Computed values

formula  symmetry  case  experiment  theory  result
A15 Ta3Au  Pm-3n  -  a = 5.22 Å (diffraction)  DFT (r2SCAN)  cell length a 5.209 Å; theoretical density 17.39 g/cm^3; mean NN distance 2.681 Å; mean nearest-neighbour (NN) distance of tantalum for a coordination number of 14 3.027 Å
Ti<sub>2</sub>PSe<sub>2</sub>  -  two-dimensional crystal, two layers, parallel, Se over P  -  r²SCAN+D3(BJ)  cell length a 3.503 Å; mean NN distance 2.502 Å; z<sub>max</sub> − z<sub>min</sub> of the atomic positions 14.87 Å; vertical separation of the two layer centers 8.926 Å
Ca<sub>4</sub>Sr<sub>2</sub>SeTe<sub>5</sub>  C2/m  -  -  hybrid DFT (HSE06)  cell length a 7.861 Å; b lattice parameter 13.62 Å; cell length c 7.856 Å; theoretical density 4.407 g/cm^3; mean NN distance 3.142 Å; β angle of the conventional unit cell 109.5 degrees
Pb<sub>3</sub>Sn<sub>3</sub>S<sub>2</sub>Te<sub>4</sub>  Pm  -  -  hybrid DFT (HSE06)  cell length a 7.668 Å; b lattice parameter 4.414 Å; cell length c 11.05 Å; theoretical density 6.889 g/cm^3; mean NN distance 2.907 Å; β angle of the conventional unit cell 90.40 degrees
Ni2AsSe2  -  sheet, two layers, parallel, Se over Se  -  r²SCAN+D3(BJ)  cell length a 3.564 Å; mean NN distance 2.372 Å; z<sub>max</sub> − z<sub>min</sub> of the atomic positions 13.11 Å; vertical separation of the two layer centers 8.262 Å
ZnHg<sub>5</sub>S<sub>2</sub>Te<sub>4</sub>  P3m1  -  -  DFT (r2SCAN)  cell length a 4.447 Å; cell length c 21.79 Å; theoretical density 7.308 g/cm^3; mean NN distance 2.647 Å; nearest-neighbor distance averaged over S atoms 2.431 Å
PdSeS  P2<sub>1</sub>2<sub>1</sub>2<sub>1</sub>  -  -  DFT (PBEsol)  cell length a 5.616 Å; b lattice parameter 5.715 Å; cell length c 7.415 Å; theoretical density 6.069 g/cm^3; mean NN distance 2.278 Å; mean nearest-neighbour (NN) distance of selenium for a coordination number of 3 2.376 Å
hexagonal FeGe  P6/mmm  -  a = 4.998, c = 4.051 Å (single crystal, 293 K, single-crystal X-ray diffraction)  DFT (PBEsol)  cell length a 4.914 Å; cell length c 3.987 Å; theoretical density 7.675 g/cm^3; mean NN distance 2.449 Å; mean nearest-neighbour (NN) distance of iron for a coordination number of 10 2.453 Å